DFT results

According to r²SCAN, NaZnCO3F [P-6m2] has a me* of 0.45 m_e.
According to PBEsol, Li3PO4 [Pnma] has a me* of 0.62 m_e.
According to r²SCAN, Cu3VSe2S2 [Cmm2] (remark: doubtful) has a me* of 1.67 m_e.
According to PBEsol, SnC (tin carbide) [P6_3mc] has a me* of 0.09 m_e.
According to PBEsol, LaAlO3 (LAO) [Imma] (3 GPa) has a me* of 0.61 m_e.
At the r²SCAN level, InGaAl2Se6 [Cm] shows a me* of 0.16 m_e.
At the PBEsol level, GeSi5N8 [Pm] (-3% equibiaxial strain in (001)) shows a me* of 0.79 m_e.
At the r²SCAN level, Y3Si6N11 [P4bm] (4.5 GPa) shows a me* of 1.91 m_e.
At the PBEsol level, GaAl2N3 [P3m1] (+0.5% biaxial strain in the (0001) plane) shows a me* of 0.28 m_e.
At the PBE level, La2AlLuO6 [Pm] (+1.6% equibiaxial strain in (001)) shows a me* of 0.53 m_e.
At the LDA level, cuprite copper(I) oxide (+3% shear, axes [001] and [110]) shows a me* of 0.94 m_e. As measured, unstrained Cu2O (cuprite, Pn-3m) has an electron mass of 0.99 m_e.
According to PW91, Bi2FeAlO6 [R3] (+3% uniaxial strain along [0001], other dimensions held) (remark: doubtful) has a me* of 8.67 m_e.
According to PBE, HgTiO3 (mercury titanate) [R-3c] (-2% uniaxial strain parallel to [1-100]) has a me* of 0.43 m_e.
According to PBE+D3(BJ), In5Ga3Se6S2 [P3m1] has a me* of 0.10 m_e.
According to r2SCAN+rVV10, TlGaTi2S6 [Pmm2] (remark: doubtful) has a me* of 0.85 m_e.
At the PBE level, GeSi9 [I-4m2] (+1.6% [100] uniaxial strain, lateral dimensions fixed) shows a me* of 0.28 m_e.
According to LAK, Mo4Se5S3 [Cm] (+0.5% uniaxial strain parallel to [010]) (remark: doubtful) has a me* of 0.72 m_e.
At the PW91 level, Ge2CO6 [C222] shows a me* of 0.48 m_e.
At the PBE+D3(BJ) level, Sb2S3 (antimony sulfide) [C2/m] (-1.5% uniaxial strain parallel to [100]) shows a me* of 0.25 m_e.
According to r²SCAN, LiBiTeO6 [Imma] (+1% equibiaxial strain in (001)) has a me* of 0.37 m_e.
According to PBE, Zn7Se2Te5 [R3m] (-0.8% equibiaxial strain in (0001)) has a me* of 0.08 m_e.
According to LDA, calcite-type indium orthoborate has a me* of 0.45 m_e.
According to PBE+D3(BJ), PdBr2 (palladium bromide) [C2/c] (+1.2% shear, axes [001] and [010]) has a me* of 0.59 m_e.
According to r²SCAN, MgZnO2 [R3m] (6 GPa) has a me* of 0.30 m_e.
According to LDA, Sr2HfTiO6 [P4/mmm] (12 GPa) has a me* of 0.52 m_e.
According to GLLB-SC, MoWTe4 [P-6m2] (remark: doubtful) has a me* of 0.83 m_e.
At the PBEsol level, NaLa2FeO6 [R-3] (+1% biaxial strain in the (11-20) plane) (remark: doubtful) shows a me* of 1.35 m_e.
According to GFN1-xTB (tight binding), GeC4Si3 [P3m1] (10 GPa) has a me* of 0.50 m_e.
According to mBJ, Sr2TiSnO6 [I4/m] has a me* of 0.59 m_e.
At the PBEsol level, BaSrHf2O6 [P4/mmm] (+1% equibiaxial strain in (100)) shows a me* of 0.46 m_e.
At the GLLB-SC level, scrutinyite-type stannic oxide shows a me* of 0.24 m_e. As measured, SnO2 (P42/mnm) has an electron mass of 0.3 m_e (density-of-states).
At the PBE+U level, PbGeTi2O6 [P4/mmm] shows a me* of 0.28 m_e.